According to SCAN+rVV10, Cs<sub>2</sub>Te (space group No. 62) has a V/N of 51.4 Å3/atom.

According to GGA-PBEsol, RbZn<sub>2</sub>AlS<sub>4</sub> (space group No. 121) has a V/N of 22.2 Å3/atom.

At the GGA-PBEsol level, La<sub>2</sub>YLuO<sub>6</sub> (space group No. 14) shows a V/N of 14.7 Å3/atom.

According to MACE-MPA-0 (machine-learned potential), ZrAgAl (space group No. 187) (uniaxial strain ∥ [0001]: +0.75%) has a V/N of 18.9 Å3/atom.

According to r²SCAN-L, Cs5AgCl4 (space group I4/mmm) has a V/N of 43.9 Å3/atom.

At the r²SCAN level, HfMoGe (space group No. 62) (biaxial ε<sub>∥</sub> = +3%, (100) plane) shows a V/N of 17.7 Å3/atom.

According to MACE-MPA-0 (machine-learned potential), TaInO2 (space group R-3m) has a V/N of 14.4 Å3/atom.

At the r²SCAN+rVV10 level, NiCoS<sub>2</sub> (space group No. 115) shows a V/N of 16.2 Å3/atom.

At the GGA-PBEsol level, PdCu<sub>4</sub> (space group No. 87) (uniaxial strain ∥ [001]: +1.5%) shows a V/N of 12.1 Å3/atom. In the lab, unstrained PdCu4 (P42/m) shows a volume of 12.44 Å³/atom (diffraction).

At the GFN1-xTB (tight binding) level, B20 CoSi (uniaxial strain ∥ [110]: -2.4%) shows a V/N of 11.4 Å3/atom.

At the HSE level, In4N2PAs (space group I-4) shows a V/N of 20.4 Å3/atom.

At the BEEF-vdW level, CuAl<sub>7</sub> (space group No. 123) shows a V/N of 15.7 Å3/atom.

At the HSE level, A15 V<sub>3</sub>Al (uniaxial strain ∥ [110]: +0.75%) (remark: doubtful) shows a V/N of 13.6 Å3/atom.

At the GGA-PBEsol level, CaScZn<sub>4</sub> (space group No. 47) (biaxial ε<sub>∥</sub> = -2%, (001) plane) shows a V/N of 17.8 Å3/atom.

According to HSE, Ta<sub>7</sub>Ir (space group No. 139) has a V/N of 17.3 Å3/atom.

According to r²SCAN, BeO (space group F-43m) (-3% biaxial strain in the (001) plane) has a V/N of 6.6 Å3/atom. In the lab, unstrained BeO (P63mc) shows a volume of 6.90 Å³/atom (diffraction).

At the r²SCAN level, Sc3Y2GaN6 (space group P3m1) shows a V/N of 14.4 Å3/atom.

At the GGA-PBEsol level, A15 Nb<sub>3</sub>Ge (space group No. 223) (uniaxial strain ∥ [110]: +0.75%) shows a V/N of 16.7 Å3/atom. In the lab, unstrained Nb3Ge (Pm-3n) shows a volume of 17.25 Å³/atom (diffraction).

At the MACE-MPA-0 (machine-learned potential) level, Rb<sub>2</sub>SiSe<sub>3</sub> (space group No. 2) (remark: doubtful) shows a V/N of 34.7 Å3/atom.

At the GGA-PBEsol level, Ag2HgO4 (space group I41/a) shows a V/N of 12.7 Å3/atom.

According to r²SCAN, ScLu2AlO6 (space group C2/m) has a V/N of 11.1 Å3/atom.

According to rev-vdW-DF2, Ga3AlBAs5 (space group Imm2) has a V/N of 21.6 Å3/atom.

According to optPBE-vdW, PdNi<sub>3</sub>Si<sub>4</sub> (space group No. 38) has a V/N of 12.7 Å3/atom.

According to GFN1-xTB (tight binding), CSi<sub>7</sub> (space group No. 8) has a V/N of 18.9 Å3/atom.